matlockite-type CaHBr, two-dimensional structure, 1 ML; PBE; calculated smallest direct gap: 4.266 eV
ZrSiO4 (space group I41/amd), (110) surface, 9.4 Å film; PBE; calculated smallest direct gap: 4.441 eV
SnS₂(001) surface (space group Fd3̄m, No. 227), film 7.8 angstroms in thickness; HSE06@PBE; calculated smallest direct gap: 1.934 eV [measured: bulk SnS2 (P-3m1): smallest direct gap = 2.88 eV (optical measurement)]
AlNbO₄ (space group Pbcn, No. 60); HSE06@PBE; calculated smallest direct gap: 4.823 eV